First-principles data

SiGe5N8 [Pm] / PET-OMat-S (machine-learned potential) / enthalpy of formation -0.27 eV per atom
orthorhombic MgGeN2 [No. 33] / DFT-PBEsol / enthalpy of formation -0.67 eV per atom
ZrNiSi2 [No. 31] / DFT (LDA) (remark: doubtful: it includes the strain energy of another functional's geometry) / enthalpy of formation -0.73 eV per atom
Na4Li2ZnGa2 [Cm] / AM05 (remark: doubtful: it includes the strain energy of another functional's geometry) / enthalpy of formation 0.03 eV per atom
HfZrSiGeO8 [No. 119] / MS2 (remark: doubtful: it includes the strain energy of another functional's geometry) / enthalpy of formation -2.88 eV per atom
PdHg2Al [No. 6] / DFT-PBEsol / enthalpy of formation -0.23 eV per atom
GdErV2O8 [No. 119] / DFT-PBE / enthalpy of formation -2.94 eV per atom
ordered Hf0.5Ti0.5O2 [No. 18] / MACE-MPA-0+D3(BJ) (machine-learned potential) / enthalpy of formation -3.47 eV per atom; vs observed: HfTiO4 (orthorhombic alpha-PbO2 type, disordered, Pbcn): formation enthalpy = -2034 kJ/mol (powder, 298 K, oxide-melt solution calorimetry with tabulated oxide enthalpies)
ordered AlAs0.75P0.25 [No. 215] / DFT-PBEsol / enthalpy of formation -0.46 eV per atom
Ru2CSi [No. 4] / DFT-PBE (remark: doubtful: it includes the strain energy of another functional's geometry) / enthalpy of formation 0.14 eV per atom
CrB-type ScSi / DFT-PBE (remark: doubtful: it includes the strain energy of another functional's geometry) / enthalpy of formation -0.84 eV per atom
MgZnO2 [P3m1] / WC (remark: doubtful: it includes the strain energy of another functional's geometry) / enthalpy of formation -2.07 eV per atom
Ag2CuSn [No. 31] / WC (remark: doubtful: it includes the strain energy of another functional's geometry) / enthalpy of formation 0.01 eV per atom
Mg3SeO6 [No. 148] / rSCAN (remark: doubtful: it includes the strain energy of another functional's geometry) / enthalpy of formation -2.19 eV per atom
L12 Fe3Ga / DFT-PBEsol / enthalpy of formation -0.14 eV per atom
Ba4Mg2In2SiGe3 [Fmm2] / DFT-r2SCAN / enthalpy of formation -0.54 eV per atom
Mo2CoS4 [No. 12] / BLYP (remark: doubtful: it includes the strain energy of another functional's geometry) / enthalpy of formation -0.51 eV per atom
GaAl4AsP4 [No. 82] / PBE+D3(BJ) (remark: doubtful: it includes the strain energy of another functional's geometry) / enthalpy of formation -0.55 eV per atom
Ge2Si3 [C2/m] / AM05 (remark: doubtful: it includes the strain energy of another functional's geometry) / enthalpy of formation 0.02 eV per atom
Y3Th [No. 221] / DFT-r2SCAN / enthalpy of formation 0.05 eV per atom
H3OF [No. 62] / SevenNet-0+D3(BJ) (machine-learned potential) / enthalpy of formation -1.39 eV per atom
InGaAl6P6As2 [No. 8] / PET-MAD-S 1.6 (machine-learned potential) / enthalpy of formation -0.62 eV per atom
Zn3HgS2Te2 [No. 156] / SevenNet-0 (machine-learned potential) / enthalpy of formation -0.46 eV per atom
YTaO4 [No. 4] / r2SCAN+rVV10 / enthalpy of formation -3.54 eV per atom; vs observed: YTaO4 (M' monoclinic, P2/c): formation enthalpy = -2067 kJ/mol (powder, 298 K, oxide melt solution calorimetry with literature oxide enthalpies)
BeHgZnTe3 [Cm] / PET-OMAD-S (machine-learned potential) / enthalpy of formation -0.28 eV per atom
CaHgP [No. 189] / DFT-PBEsol / enthalpy of formation -0.61 eV per atom
Al2Ga2Te2SeS [No. 156] / r2SCAN+rVV10 (remark: doubtful: it includes the strain energy of another functional's geometry) / enthalpy of formation -0.54 eV per atom
Sr2ZrTiO6 [No. 87] / MACE-MPA-0 (machine-learned potential) / enthalpy of formation -3.33 eV per atom
InAlS3 [No. 155] / DFT-PBEsol / enthalpy of formation -0.83 eV per atom
CuPt-ordered In0.5Ga0.5Sb / PW91 (remark: doubtful: it includes the strain energy of another functional's geometry) / enthalpy of formation -0.13 eV per atom
NaAgPtH4 [I-4m2] / DFT-r2SCAN / enthalpy of formation -0.17 eV per atom
Ni2AsI [P-6m2] / PET-OMat-S (machine-learned potential) / enthalpy of formation -0.02 eV per atom